Computed values

[HSE06 hybrid DFT] Cu3Au-type VIr3: volume = 14 Å³ per atom; vs experiment: volume = 13.83 Å³/atom (diffraction)